DFT results

- In3PAs2 in Imm2, (010) surface, 12.8 Å film: PW91 (remark: doubtful: it includes the strain energy of another functional's geometry) surface energy per unit area 0.49 J/m²
- CaC2 in I4/mmm, (001) surface, 9.5 Å film: r²SCAN calculated Eg (direct) 2.118 eV
- RbNa3 in Fm-3m: rSCAN (remark: doubtful: it includes the strain energy of another functional's geometry) formation energy 0.06 eV/atom
- (10-11)-oriented Co2Ni2Cu surface in R-3m, t_film = 8.5 Å: MACE-MPA-0 (machine-learned potential) surface energy per unit area 2.44 J/m²
- (1 1 0)-oriented face-centered cubic Ni surface, t_film = 11.0 Å: GGA-PBEsol mean density of states in a window of roughly ±0.2 eV centred on EF 1.814 states/eV per atom, DOS spin polarization near EF -79.28 %, largest local spin magnetic moment μ_spin 0.779 μB
- monoclinic GaAlO3, substitutional Cl impurity at the O site (Cl_O) (next to 3 Al and 1 Ga), 8.33% Cl doping: GGA-PBEsol unit-cell edge length a 12.58 Å, unit-cell parameter b 3.013 Å, lattice constant c 5.986 Å, average distance from the dopant site to its 4 nearest neighbors 2.434 Å, relative change in volume per atom 10.16 %
- CaMgC4 in Cm: PET-OMAD-S (machine-learned potential) formation energy 0.30 eV/atom
- 1T-SnSe2: r²SCAN+D3(BJ) unit-cell edge length a 3.830 Å, lattice constant c 6.196 Å [expt.: a = 3.81, c = 6.14 Å (single crystal)]
- Nb4CN3 in Fmm2, neutral N vacancy (site 2 of 2), 24-atom cell, from the pure elements: WC (remark: doubtful: it includes the strain energy of another functional's geometry) energy of formation 4.70 eV
- W3MoSe8 in P-6m2, neutral Se vacancy (site 4 of 4), 36-atom cell: RPBE calculated largest energy gap near the Fermi level 0.718 eV, calculated occupied-unoccupied gap 0.718 eV
- β-Ga2O3 in C2/m, (100) surface, 17.9 Å film: PBE0@PBE EA 4.04 eV [expt.: electron affinity = 4 eV (single crystal, (100) face, photoemission spectroscopy)]
- B1 SrTe, substitutional Ba impurity at the Sr site (Ba_Sr), 1 in every 16 substituted: r²SCAN substitutional energy -0.05 eV
- Mg2SnO4 in Pbam: MACE-MPA-0 (machine-learned potential) formation energy -2.39 eV/atom
- (1 0 0)-oriented MnP-type NiSi surface, t_film = 5.2 Å: GGA-PBEsol vacuum work function 4.96 eV [expt.: NiSi (Pnma): work function = 4.82 eV]
- YScTa2O8 in P2: PBE+rVV10L (remark: doubtful: it includes the strain energy of another functional's geometry) formation energy -3.29 eV/atom
- TiSn2SSe5 in Cm, free-standing 2D crystal, N = 2 layers: PBE+D3(BJ) calculated bandgap energy 0.00 eV
- LaGa2 in Imma, (001) surface, 4.2 Å film: optB86b-vdW (remark: doubtful: it includes the strain energy of another functional's geometry) surface energy per unit area 1.28 J/m²
- Ga2ScAlO6 in P1: r²SCAN+rVV10 mean atomic volume 10.7 Å3/atom
- (1 0 0)-oriented Cd5Se4Te surface in I-4m2, t_film = 6.7 Å: GGA-PBE surface energy per unit area 0.27 J/m²
- Zn2SnGeO6 in R3, neutral vacant Sn site (Va_Sn), calculated in a cell of 40 atoms: r²SCAN+D3(BJ) total magnetization of the cell 4 μB, largest local spin magnetic moment μ_spin 0.385 μB
- Ta2O5 in Pmmn, (010) surface, 19.5 Å film: r²SCAN ionization potential 5.86 eV
- NaAlSi in P4/nmm: WC (remark: doubtful: the average over energy may be far from the value at the Fermi level itself, and can even change the other way) mean density of states in a window of roughly ±0.4 eV centred on EF 0.148 states/eV per atom
- In in Im-3m: DFT-LDA mean density of states in a window of roughly ±0.2 eV centred on EF 0.471 states/eV per atom, mean carrier speed at the Fermi energy 14.40 10⁵ m/s
- (0001)-oriented Cu2Al3 surface in P-3m1, t_film = 20.2 Å: revPBE (remark: doubtful: it includes the strain energy of another functional's geometry) surface energy per unit area 1.02 J/m²
- (1 1 0)-oriented FeCu3 surface in P4/mmm, t_film = 7.2 Å: GGA-PBE vacuum work function 4.42 eV
- (0 1 0)-oriented BaSrCuO3 surface in Imm2, t_film = 6.0 Å: SevenNet-l3i5 (machine-learned potential) surface energy per unit area 0.82 J/m²
- PbGeSi14 in P-42m, neutral Pb interstitial (Pb_i), 32-atom supercell, referenced to the pure elements: RPBE (remark: doubtful: it includes the strain energy of another functional's geometry) energy of formation 4.34 eV
- (1 1 0)-oriented AlRhCo2 surface in Pmmm, t_film = 8.4 Å: DFT-LDA calculated bandgap energy 0.00 eV
- TaTiRu3Co3 in P4mm: PET-OMat-S (machine-learned potential) mean atomic volume 13.2 Å3/atom
- HfSn2GeO8 in Immm, neutral vacant Sn site (Va_Sn), 24-atom supercell, referenced to the pure elements: AM05 (remark: doubtful: it includes the strain energy of another functional's geometry) energy of formation 10.63 eV
- (0 0 1)-oriented rock salt YS surface, t_film = 11.1 Å: GGA-PBE surface energy per unit area 0.58 J/m²
- (0001)-oriented α-quartz SiO2 surface, t_film = 5.5 Å: GGA-PBE calculated bandgap energy 3.58 eV [expt.: bulk SiO2 (quartz, P3121): band gap = 9.0 eV (approximate)]